At the r²SCAN level, Sr$_2$ScNbO$_6$ (P4/mmm, No. 123) shows a formation energy from the elements of -3.39 eV atom⁻¹. According to MACE-MPA-0 (machine-learned potential), Ni3Fe (Pmmn) has a formation energy from the elements of -0.07 eV atom⁻¹. According to optB88-vdW, YInAlN3 (P3m1) has an atomic volume of 12.2 Å³/atom. At the MEAM (force field) level, FeCo$_4$ (I4/mmm, No. 139) (-1% [100] uniaxial strain) shows an energy relative to the unstrained structure of 0.863 meV/atom and a uniaxial tensile stress (negative in compression) of -2.364 GPa. According to HSE06@PBE, HfMoO5 (C2/m) (-0.8% uniaxial strain along [100]) has a calculated band-gap energy of 3.63 eV. At the PBE+D3 level, InAlO$_3$ (R3c, No. 161) shows a calculated lowest direct bandgap of 2.364 eV. At the GGA-PBEsol level, V$_4$Hf$_2$C$_5$ (R-3m, No. 166) (at the lattice parameters of Al$_4$Hf$_2$C$_5$) shows a mean nearest-neighbour (NN) spacing of 2.068 angstrom and a ⟨d⟩ from the V site to its 4 NNs of 2.007 angstrom. According to GGA-PBEsol, HfZr$_3$C$_3$N (R3m, No. 160) (+2.4% isotropic strain within the (0001) plane) has a N(E) within ~0.2 eV of E$_F$ of 0.159 states/eV per atom, an energy relative to the unstrained structure of 22.64 meV/atom and a mean in-plane stress σ$_∥$ (positive = tensile) of 11.99 GPa. According to MACE-MPA-0 (machine-learned potential), SrCaRu$_2$O$_6$ (I-42m, No. 121) (-0.8% isotropic strain within the (001) plane) has an energy relative to the unstrained structure of 0.809 meV/atom and a mean in-plane stress σ$_∥$ (positive = tensile) of -1.313 GPa. At the GGA-PBEsol level, PbCdTe$_2$ (R-3m, No. 166) shows an atomic volume of 30.1 Å³/atom. At the GGA-PBEsol level, LaHf$_2$Zr (Pmm2, No. 25) shows a formation energy from the elements of 0.19 eV atom⁻¹. At the PET-MAD-S 1.6 (machine-learned potential) level, Ta$_2$Se$_5$ (I4/mmm, No. 139) shows an atomic volume of 39.0 Å³/atom. At the LDA level, Ga$_2$Al$_2$SbPAs$_2$ (Aem2, No. 39) shows a hole conductivity effective mass (directional harmonic mean) of 0.148 m_0. According to GW (G0W0@PBE), ordered Si$_{0.875}$Ge$_{0.125}$ (P-43m, No. 215) has a calculated lowest direct bandgap of 0.912 eV. At the LDA level, Nb$_2$O$_5$ (Pmmn, No. 59) shows an atomic volume of 13.6 Å³/atom. Experiment gives Nb2O5 (C2/c) a volume of 11.91 Å³/atom (diffraction). According to r²SCAN, In2Al3P2As3 (R3m) (at 4 GPa) has a relative change in volume ΔV/V$_0$ of -4.842 %. At the LDA (VWN) level, ordered AlP$_{0.5}$Sb$_{0.5}$ (R3m, No. 160) shows a calculated lowest direct bandgap of 0.312 eV. At the GGA-PBE level, Mn$_6$Ga$_2$CN (P4/mmm, No. 123) (uniaxially strained by -2.25% along [001], zero transverse strain) shows a calculated band-gap energy of 0.00 eV. According to CHGNet 0.3.0 (machine-learned potential), orthorhombic ZnB2CSi (Pmn2_1, orthorhombic) (+2.4% uniaxial strain along [100], other dimensions held) has an energy relative to the unstrained structure of 4.540 meV/atom and a uniaxial tensile stress (negative in compression) of 5.039 GPa. At the PBE+D3(BJ) level, CaGe$_2$ (Cmmm, No. 65) (remark: doubtful) shows a Fermi velocity averaged over the Fermi surface of 7.439 10⁵ m/s. According to SCAN, IrTe$_2$ (Pnnm, No. 58) has a N(E) within ~0.2 eV of E$_F$ of 0.756 states/eV per atom. According to r²SCAN, HfGeTi2O8 (P2) (+1.2% biaxial strain in the (001) plane) has an energy relative to the unstrained structure of 3.117 meV/atom and a mean in-plane stress σ$_∥$ (positive = tensile) of 3.697 GPa. According to GGA-PBEsol, Au$_3$Cu$_3$Sn$_2$ (Amm2, No. 38) (+1.5% [100] uniaxial strain) (remark: doubtful) has an energy relative to the unstrained structure of 0.696 meV/atom. According to GGA-PBEsol, Be4TiV (F-43m) (+2.4% biaxial strain in the (110) plane) (remark: doubtful) has an energy relative to the unstrained structure of 10.38 meV/atom.